LAK predicts that scheelite ZrGeO₄ has an elastic constant C33 of 292 GPa, an elastic constant C44 of 70.4 GPa and an elastic constant C66 of 110 GPa.

PBE0 predicts that O4 P1 Tb1 in I4₁/amd, tetragonal has an elastic constant C33 of 381 GPa, an elastic constant C44 of 73.4 GPa and an elastic constant C66 of 17.0 GPa.

vdW-DF-cx gives bcc Li an elastic constant C33 of 13.7 GPa, an elastic constant C44 of 10.5 GPa and an elastic constant C66 of 10.5 GPa. Experiment gives it a C44 of 8.82 GPa (single crystal, 300 K).

r²SCAN+rVV10 gives gillespite I (BaFeSi₄O₁₀) an elastic constant C33 of 96.5 GPa, an elastic constant C44 of 20.3 GPa and an elastic constant C66 of 46.1 GPa.